(110) diamond-cubic Ge surface, 6.0 Å film with H-terminated surfaces
functional: SCAN
calculated Eg: 1.39 eV

SbAsTa2O8 (space group Pnn2, No. 34)
functional: DFT-LDA
calculated Eg: 2.78 eV

(10-10) stage-1 LiC6 surface, 7.5 Å thin film
functional: optB88-vdW
calculated Eg: 0.00 eV
measured: bulk LiC6 (P6/mmm): band gap = 0 eV (a metal, no gap)

IrRu, (110) slab, approximately 8 Å thick, {100} in cubic notation
functional: DFT (PBEsol)
calculated Eg: 0.00 eV

IrCoSi2 (space group P21), (100) surface, 13.7 Å film
functional: DFT (PBE)
calculated Eg: 0.00 eV

Y2Pt2BiSb (space group R3m)
functional: DFT (PBE)
calculated Eg: 0.00 eV

WP, (100) slab, thickness: approx. 11 Å
functional: DFT (PBE)
calculated Eg: 0.00 eV

(110) ScLuP2 surface (space group P4/mmm, No. 123), 5.4 Å thin film
functional: DFT (PBEsol)
calculated Eg: 0.00 eV

GeSiN2O (space group P21)
functional: DFT-LDA
calculated Eg: 3.98 eV

SnZrO4 (space group I41/a, No. 88)
functional: HSE06@PBE
calculated Eg: 4.70 eV

LaLuY2O6 (space group P3m1)
functional: WC
calculated Eg: 3.81 eV

AgAu4 (space group P-1, No. 2)
functional: r2SCAN meta-GGA
calculated Eg: 0.00 eV

(001) PtSn4-type Sn4Ir surface, 12.6 Å thin film
functional: DFT (PBEsol)
calculated Eg: 0.00 eV
measured: bulk Sn4Ir (I41/acd): band gap = 0 eV (a metal, no gap)

ordered Ge0.5Si0.5O2 (space group P21/c, No. 14)
functional: GW (G₀W₀@PBEsol)
calculated Eg: 5.50 eV

YTaW4 (space group F-43m)
functional: r2SCAN meta-GGA
calculated Eg: 0.00 eV

ScGaAl2O6 (space group Cm)
functional: r2SCANh
calculated Eg: 5.45 eV